First-principles data

Al2Ga2TeSeS2, sheet by HSE06@PBE → calculated VBM–CBM gap 2.10 eV
In5GaAl4P4As6 (space group Pm) by WC → calculated VBM–CBM gap 0.51 eV
wurtzite indium(III) nitride(11-20) surface, d_slab = 9.0 Å by HSEsol → calculated VBM–CBM gap 1.09 eV; vs experimental value: bulk InN (P63mc): band gap = 0.7 eV (photoluminescence)
monoclinic AlGaO3 (space group C2/m) by PBE → calculated VBM–CBM gap 3.40 eV; vs experimental value: AlGaO3 (alloy, R-3c): band gap = 6.45 eV (film, XPS energy-loss onset)
2H-gallium monosulfide by PBE0@PBE → calculated VBM–CBM gap 2.98 eV; vs experimental value: band gap = 2.5 eV
Pd3B (space group Pnma), (001) surface, 7.2 Å film by PBE → calculated VBM–CBM gap 0.00 eV; vs experimental value: bulk Pd3B (Pnma): band gap = 0 eV (metallic, no gap)
baddeleyite-type TaNO by PBE0@PBE → calculated VBM–CBM gap 3.95 eV; vs experimental value: band gap = 2.5 eV (approximate value)
CuPt-ordered In2PAs (space group R3m), (11-20) surface, 6.3 Å film by PW91 → calculated VBM–CBM gap 0.60 eV
rock-salt yttrium mononitride (space group Fm-3m, No. 225) by SCAN → calculated VBM–CBM gap 0.54 eV; vs experimental value: band gap = 1.5 eV
PbF4 (lead(IV) fluoride) (space group I4/mmm, No. 139), sheet, 2L by PBE+D3 → calculated VBM–CBM gap 2.56 eV
CrTaC2 (space group R-3m, No. 166) by PBE → calculated VBM–CBM gap 0.00 eV
matlockite PbFCl(100) surface, d_slab = 4.1 Å by PBEsol → calculated VBM–CBM gap 3.71 eV; vs experimental value: bulk PbFCl (P4/nmm): optical gap = 4.59 eV (single crystal, transmission edge)
rhombohedral indium(II) selenide, sheet, 2L by rev-vdW-DF2 → calculated VBM–CBM gap 0.93 eV; vs experimental value: InSe (gamma, layered, R3m): optical gap = 1.9 eV (few layers, 2 layers, photoluminescence)
CdI2-type ferrous bromide (space group P-3m1, No. 164), sheet, 3L by PBE → calculated VBM–CBM gap 0.00 eV
EuSrO2 (space group P4/mmm, No. 123) by r2SCAN → calculated VBM–CBM gap 0.00 eV
ordered In0.5Al0.5N(11-20) surface (space group P3m1, No. 156), d_slab = 6.6 Å by PBE0@PBE → calculated VBM–CBM gap 2.87 eV; vs experimental value: In0.5Al0.5N (alloy, wurtzite, P63mc): optical gap = 2.56 eV (film, sputtered on sapphire, degenerate n-type 10^20-10^21 cm-3, Burstein-Moss shifted)